| formula | space group | system | method | remark | result | experiment |
|---|---|---|---|---|---|---|
| monoclinic ordered MoSe0.5Te1.5 | Pm | - | DFT-LDA | - | density of states within about 0.4 eV of the Fermi level 0.345 states/eV per atom | - |
| (11-20) rhombohedral ordered Sn0.5Ge0.5S0.5Se0.5 surface | R3m | 4.0 Å thin film | PBE0@PBE | - | calculated smallest direct gap 2.724 eV | - |
| cubic Ni2Sc | Fd-3m | - | rVV10 | - | density of states within about 0.4 eV of the Fermi level 0.822 states/eV per atom | - |
| rhombohedral ordered In0.5Ga0.5Sb0.5As0.5 | R3m | - | DFT (PBEsol) | - | density of states within about 0.4 eV of the Fermi level 0.112 states/eV per atom | - |
| molybdite (MoO3) | - | sheet, N = 2 layers | DFT-LDA | - | cleavage energy 0.41 J/m2 | - |
| monoclinic Sn8AuPt | C2 | - | r2SCAN meta-GGA | - | density of states within about 0.4 eV of the Fermi level 0.382 states/eV per atom | - |
| Ga2AlPSb2 | P3m1 | neutral Sb vacancy (next to 3 Al and 1 Ga), 24-atom cell, from the pure elements | SevenNet-0 (machine-learned potential) | - | defect formation energy 2.19 eV | - |
| AlNbN2Br2 | Pm | sheet, 1 layer | rSCAN | doubtful | ionization energy 5.82 eV | - |
| Li2TaNbO6 | R3 | - | DFT (PBE) | - | energy of mixing from LiNbO3 and LiTaO3 in the R3c structure 2.068 meV/atom | - |
| monoclinic ordered W0.5Mo0.5Te2 | Pm | sheet, N = 2 layers | PBE+D3(BJ) | - | cleavage energy 0.59 J/m2 | - |
| monoclinic Bi3SbTe6 | Cm | neutral bismuth vacancy (V_Bi) (site 1 of 3), 30-atom host supercell, chemical potentials taken from the elemental phases | LAK | doubtful: it includes the strain energy of another functional's geometry | defect formation energy 1.75 eV | - |
| B2CS | - | sheet | HSE06@PBE | - | calculated band gap 2.48 eV | - |
| (010) orthorhombic WHfO4 surface | Cmmm | 13.9 Å thin film | r2SCAN meta-GGA | - | surface energy 0.97 J/m2 | - |
| NbFeSb | F-43m | (110) surface, 4.2 Å film | SevenNet-0 (machine-learned potential) | - | surface energy 1.43 J/m2 | - |
| trigonal Ge3Si2C | P3m1 | arsenic substituting for germanium (As_Ge) (next to 3 Ge and 1 Si), on 1 of 12 sublattice sites | DFT (PBEsol) | - | lattice constant a 3.725 Å; lattice constant c 9.163 Å; mean distance from the doped site to its 4 nearest neighbours 2.414 Å; change in volume per atom 0.281 % | - |
| tetragonal ordered Cu2Sb0.5As0.5 | P4mm | germanium substituting for arsenic (Ge_As), on 1 of 4 sublattice sites | PET-OMat-S (machine-learned potential) | - | substitution energy 0.07 eV | - |
| orthorhombic ordered In0.5Al0.5P0.5Sb0.5 | Pmm2 | neutral antimony vacancy (V_Sb), 32-atom host supercell, chemical potentials taken from the elemental phases | PET-OMat-S (machine-learned potential) | - | defect formation energy 1.67 eV | - |
| orthorhombic HfMgB4 | Pmmm | neutral magnesium-on-hafnium antisite defect (Mg_Hf), 24-atom host supercell, chemical potentials taken from the elemental phases | PW91 | doubtful: it includes the strain energy of another functional's geometry | defect formation energy 2.35 eV | - |
| ZrSn3Se8 | P-3m1 | - | PBE+D3(BJ) | - | volume 25.2 Å³/atom | - |
| AlP | - | (110) film, thickness ~10 Å, N replacing the outermost P atoms | DFT (PBE) | - | electron affinity 4.58 eV | - |
| rock salt ScN | - | - | DFT (PBEsol) | - | volume 11.1 Å³/atom | volume = 10.94 Å³/atom (diffraction) |
| (001) FeB-type ZrSi surface | - | 7.9 Å thin film | DFT (PBEsol) | - | mean distance to the nearest neighbour 2.552 Å; distance between the film's outermost nuclei 6.773 Å; shortest distance between two atoms 2.412 Å | - |
| WMoN2 | Imm2 | (100) surface, 5.7 Å film | SevenNet-l3i5 (machine-learned potential) | - | surface energy 1.67 J/m2 | - |
| (11-20) rhombohedral Cd2PCl surface | R3m | 6.5 Å thin film | DFT (PBEsol) | - | mean distance to the nearest neighbour 2.446 Å; distance between the film's outermost nuclei 4.866 Å; shortest distance between two atoms 2.396 Å | - |